orthorhombic Fe₂Sr₃O₅ (#71) / r2SCAN+U / highest magnetic moment on any atom: 3.37 μB / μ_0M_s: 0.00 T / lowest energy among non-FM spin configurations, referenced to FM: -105 meV per magnetic atom [expt.: ordered moment 2.76 μB (for Fe, at 1.4 K, by neutron diffraction, on a powder)]
tetragonal Ba₂OTe (#129) / the RPA on formation and cohesion (on r2SCAN's orbitals) / E_f (RPA): -2.48 eV per atom / cohesive energy E_coh from ACFDT-RPA: 4.55 eV per atom
(0001) trigonal MoTeSe surface (#164) / r2SCAN+rVV10 / surface energy σ: 0.19 J m-2
orthorhombic AuLaBaS₃ (#63) / r2SCAN+rVV10 / net magnetic moment μ: 0.00 μB/atom
juangodoyite Na₂CuC₂O₆ / r2SCAN+U / calculated direct gap Eg^dir: 2.53 eV
Ti3SnO8 (Cmmm) / r²SCAN / bulk modulus B0: 228 GPa
cubic chromium monosilicide (#198) / PBEsol / shear modulus G: 135 GPa / modulus of elasticity: 336 GPa [expt.: Young's modulus 269.78 GPa]
rhombohedral Te₄O₉ (#148) / r²SCAN / formation energy from the elements: -1.03 eV per atom
HfZr3N (Pmn21) / r²SCAN / net magnetic moment μ: 0.00 μB/atom
cubic SrVO3 (Pm-3m), (210) surface / r²SCAN / surface energy σ: 1.21 J m-2
Y4NiMn3O12 (P-1), (010) surface / r²SCAN / surface energy σ: 1.38 J m-2
rhombohedral WScN₃ (#161) / r²SCAN / calculated energy band gap: 1.81 eV
scheelite-type BiLiF₄ / r2SCAN+rVV10, Reuss's bound at 300 K / r2SCAN-calculated K_Reuss at 300 K: 74.6 GPa
chalcopyrite copper gallium sulfide / HSE06 / calculated direct gap Eg^dir: 2.15 eV / calculated band-gap energy (incl. SOC): 2.14 eV / calculated density: 4.32 g cm⁻³ / ΔE vs. competing phases: -103 meV per atom [expt.: band gap 2.53 eV, band gap 2.38 eV (chalcopyrite, 298 K), density 4.35 g/cm³ (chalcopyrite)]
orthorhombic Ga₂GeO₅ (#58) / HSE06 / calculated energy band gap: 4.48 eV
orthorhombic SnZnSbP (#24) / r2SCAN+rVV10 / shear modulus G: 33 GPa / modulus of elasticity: 83 GPa
breyite (calcium metasilicate) / r2SCAN+rVV10 / net magnetic moment μ: 0.00 μB/atom
In2VSe4 (P-3m1) / r2SCAN+rVV10 / shear modulus G: 17 GPa / modulus of elasticity: 45 GPa
hexagonal IrB₃ (#194) / r²SCAN / net magnetic moment μ: 0.00 μB/atom
RbAuO2 (Cmcm) / r²SCAN / net magnetic moment μ: 0.00 μB/atom
monoclinic FeNa₃O₃ (#14) / the RPA on the spins' coupling (on r2SCAN+U's orbitals) / RPA energy gain of ferromagnetic over antiparallel alignment: -132 meV per magnetic atom / exchange coupling J through a single anion (RPA): -66.1 meV
(010) orthorhombic Rh₅V₂Si surface (#55) / r²SCAN / surface energy σ: 2.41 J m-2
monoclinic NiCuSr₂N₂ (#11) / r²SCAN / shear modulus G: 37 GPa / modulus of elasticity: 96 GPa
CdSbAs (C2), (11-2) surface / r2SCAN+rVV10 / surface energy σ: 0.55 J m-2